Simulation summary

TiSn3O5 [P21/c, no. 14] by r2SCAN+rVV10 -> density 5.81 g/cm³, energy above competing phases 66 meV/atom, cohesive energy 5.32 eV/atom, states at Fermi level 0.01 per eV per atom
Ca4SnBi4 [Pa-3, no. 205] by the learned potential PET-MAD, at its own relaxed structure and not DFT's -> volume in a learned potential, at its own relaxed structure 34.33 Å³ per atom, formation energy in a learned potential, at its own relaxed structures -0.532 eV per atom, energy above rivals in a learned potential, at its own relaxed structures 302 meV per atom
InGe [F-43m, no. 216] by r²SCAN -> net moment 0.0 μB per atom
(110) Mn7Cu2Ga3 surface [Immm, no. 71] by r²SCAN -> surface energy 1.6 J/m²
Sc2TiCoPd8 [P4/mmm, no. 123], double counting: fixed, bands: r2scan, kelvin: 600 by r2SCAN+DMFT at 600 K with a fixed double counting -> magnetic ions' share of the states at the poorer edge of the gap by DMFT, taken as 0 if there is no gap or a wide band sets it 0.00 %
(10-11) NaCd2InS4 surface [R32, no. 155] by r2SCAN+rVV10 -> ionization potential 5.7 eV
Mg2SiO4 [Fd-3m] by HSE -> calculated least direct gap 7.00 eV [experimental value: Mg2SiO4 (forsterite, Pnma): band gap 8.7 eV (300 K, normal-incidence specular reflectance)]
Mg3WP4 [Pca21, no. 29] by r2SCAN+rVV10 -> net moment 0.0 μB per atom
Fe2Ga3 [P-3m1] by r²SCAN -> density 7.24 g/cm³, energy above competing phases 9 meV/atom, cohesive energy 3.67 eV/atom, states at Fermi level 0.30 per eV per atom
NaCaAlIrO6 [P4/n, no. 85] by r²SCAN -> density 5.95 g/cm³, energy above competing phases 27 meV/atom, cohesive energy 5.19 eV/atom
HfRu3 [Pm-3m], (221) surface by r²SCAN -> work function 4.2 eV
(11-1) ordered Sn0.5Ge0.5 surface [P21/m, no. 11] by r²SCAN -> surface energy 0.8 J/m²
TiSi2N4 [Pnma, no. 62] by r²SCAN -> energy of formation -1.3 eV per atom
ordered Zr0.5Ti0.5O2 [Pca21, no. 29] by HSE -> calculated least direct gap 4.64 eV, calculated band gap with spin-orbit coupling 4.64 eV [experimental value: Zr0.5Ti0.5O2 (alloy, Pbcn): band gap 3.65 eV (diffuse reflectance at room temperature)]
WMo2N3 [P-31m, no. 162] by r²SCAN -> energy of formation -0.4 eV per atom
LaCo2As3 [Pmmn, no. 59] by r2SCAN+rVV10 -> density 7.61 g/cm³, energy above competing phases 99 meV/atom, cohesive energy 4.56 eV/atom, states at Fermi level 0.43 per eV per atom
TiGeO2 [Pmmn, no. 59] by r2SCAN+U -> calculated band gap 0.0 eV
Bi2(SO4)3 [C2/c, no. 15] by r2SCAN+rVV10 -> volume 14 Å³ per atom
α-Co2P2O7 [P21/c] by r2SCAN+U -> density 3.98 g/cm³, energy above competing phases -14 meV/atom
(001) Pr2B4O8ICl surface [P1, no. 1] by r2SCAN+rVV10 -> surface energy 0.3 J/m²
CuAlN [I-42d, no. 122] by r²SCAN -> volume 12 Å³ per atom
MgRu2Te5 [Pca21, no. 29] by r2SCAN+rVV10 -> volume 24 Å³ per atom
ErY3Cu4Ge4 [P63mc, no. 186] by r²SCAN -> density 7.15 g/cm³, energy above competing phases 3 meV/atom, states at Fermi level 0.27 per eV per atom
Cr5C2Se [Cmmm] by r²SCAN -> density 5.77 g/cm³, energy above competing phases 211 meV/atom, cohesive energy 4.37 eV/atom, states at Fermi level 0.27 per eV per atom
YSbSe4 [Pc] by r2SCAN+rVV10 -> volume 26 Å³ per atom
cubic K2SiF6 [Fm-3m] by r²SCAN -> calculated band gap 8.6 eV [experimental value: optical gap 9.6 eV (powder, 7.3 K, exciton peak in synchrotron VUV luminescence excitation spectrum)]
MnWSiS6 [P21/m, no. 11] by r2SCAN+rVV10 -> net moment 0.0 μB per atom
Sr3SnOS4 [Pnma] by r²SCAN -> volume 27 Å³ per atom
(01-15) ordered Hf0.5Ti0.5Mn2 surface [R3m, no. 160] by r²SCAN -> surface energy 2.2 J/m²
CaLaYPo4 [Cm] by r2SCAN+rVV10 -> net moment 0.0 μB per atom
tellurite (TeO2), NSP calculation by r2SCAN+rVV10 -> volume 15 Å³ per atom [experimental value: TeO2 (Pbca): volume 15.36 Å³/atom (diffraction)]
LiLa3Rh8 [R3m, no. 160] by r²SCAN -> net moment 0.0 μB per atom